CuBSi4N4 in P-43m
functional: v2-sregTM
remark: doubtful: the gap is so narrow that the bands may be inverted
effective mass of electrons: 0.38 m_e

Li3NbS2Se2 in Cmm2, +0.8% (100) biaxial strain
functional: r²SCAN
effective mass of electrons: 1.80 m_e

Cd5ZnS3Se3 in P3m1, under biaxial strain of -2.25% in the (10-10) plane, other dimensions fixed
functional: GGA-PBEsol
effective mass of electrons: 0.10 m_e

Ta2O5 in C2/m
functional: MN15-L
effective mass of electrons: 0.69 m_e

ZnTiF6 in R-3
functional: GGA-PBEsol
remark: doubtful
effective mass of electrons: 5.64 m_e

C5FeO5 in C2/c, P = 8 GPa
functional: rVV10
remark: doubtful: two programs disagree under rVV10
effective mass of electrons: 5.75 m_e

CuC2N3 in Pnma, +2% (001) biaxial strain
functional: GGA-PBEsol
remark: doubtful
effective mass of electrons: 0.62 m_e

C12H10Cl2ZnN2O4 in P-1
functional: HSE06+D3(BJ)
effective mass of electrons: 2.39 m_e

GaBN2 in P-4m2, under uniaxial strain of -1% in the [110] direction
functional: SCAN+rVV10
remark: doubtful: the result may have an error that comes from the set-up or the analysis
effective mass of electrons: 0.46 m_e

Kr in P63/mmc, under uniaxial strain of +1% in the [1-100] direction
functional: LDA
effective mass of electrons: 0.40 m_e
experiment: unstrained Kr (solid, Fm-3m): electron mass = 0.5 m_e (from Wannier series of methyl iodide impurity, impurity absorption spectra)

CsNaBi2Ti4O12 in Amm2
functional: r²SCAN
remark: doubtful
effective mass of electrons: 1.25 m_e

FeNb2S6 in Cm, under uniaxial strain of +0.8% in the [010] direction
functional: r2SCAN+rVV10
remark: doubtful
effective mass of electrons: 0.53 m_e

CsInMo2O8 in P-3m1, -1.2% uniaxial strain along [11-20]
functional: r²SCAN
remark: doubtful
effective mass of electrons: 2.56 m_e

CsLuCl2Br2 in R3m, P = 1.5 GPa
functional: rev-vdW-DF2
remark: doubtful
effective mass of electrons: 1.71 m_e

ST12 Ge, under biaxial strain of +1% in the (001) plane, other dimensions fixed
functional: HSE06
effective mass of electrons: 0.10 m_e
experiment: unstrained Ge (Fd-3m): electron mass = 0.12 mₑ (a conductivity mass)

Pb6H18F2N2Pd in C2/m
functional: r2SCAN+rVV10+SOC
effective mass of electrons: 0.54 m_e